Simulation summary

| compound | method | θ<sub>D</sub> [K] | experiment |
|---|---|---|---|
| rutile NiF<sub>2</sub> | r²SCANh | 457 | Debye temperature 459 K (single crystal, from elastic constants) |